{"compound": "La3CuO5", "space_group": "C2/m", "method": "r²SCAN", "computed band-gap energy [eV]": 2.01}
{"compound": "Mn4As3", "space_group": "C2/m, monoclinic", "method": "r²SCAN", "computed band-gap energy [eV]": 0.00}
{"compound": "CaCu3Tc4O12", "space_group": "Im-3, cubic", "method": "r²SCAN+U+rVV10", "E_form [eV atom⁻¹]": -1.68}
{"compound": "IrP2", "space_group": "P21/c", "method": "HSE06", "computed band-gap energy [eV]": 1.20, "experiment": "optical gap 1.1 eV (298 K)"}
{"compound": "NaFe4Sb12", "space_group": "P4/mmm", "method": "r²SCAN+DMFT at 600 K with a fixed double counting, paramagnetic", "DMFT gap in the paramagnetic phase [eV]": 0.0, "max. local √⟨m_z²⟩ (DMFT) [μ_B]": 2.47, "largest screened local moment along one axis from paramagnetic DMFT [μ_B]": 1.99, "experiment": "NaFe4Sb12 (Im-3): band gap 0 eV (a metal, no gap)"}
{"compound": "MgSc2S4", "space_group": "Cmmm, orthorhombic", "method": "r²SCAN", "compression modulus [GPa]": 79}
{"compound": "GaRhO2(SeO3)", "space_group": "Pna21, orthorhombic", "system": "no spin", "method": "r²SCAN+U+rVV10", "E_form [eV atom⁻¹]": -1.23}
{"compound": "LiFe2Pd3Al6", "space_group": "P-3m1, trigonal", "method": "LDA", "compression modulus [GPa]": 165}
{"compound": "ZnFe2S4", "space_group": "Ama2, orthorhombic", "method": "HSE06", "computed band-gap energy [eV]": 1.53}
{"compound": "Ti4MnNi3Pb2Sb2", "space_group": "Cmm2, orthorhombic", "method": "PBEsol", "remark": "the magnetic order is undecided", "maximum magnetic moment on an individual atom [μ_B]": 0.99, "μ_0M_s [T]": 0.00, "magnitude of the spin polarization at the Fermi level [%]": 0.00, "energy change from FM to the most stable non-FM ordering [meV per magnetic atom]": -3}
{"compound": "orthorhombic CsSnBr3", "space_group": "Pnma, orthorhombic", "method": "r²SCAN", "E_form [eV atom⁻¹]": -1.36}
{"compound": "FeCoNi2Ge2", "space_group": "P-3m1, trigonal", "method": "r²SCAN", "V/N [Å³ per atom]": 11.9}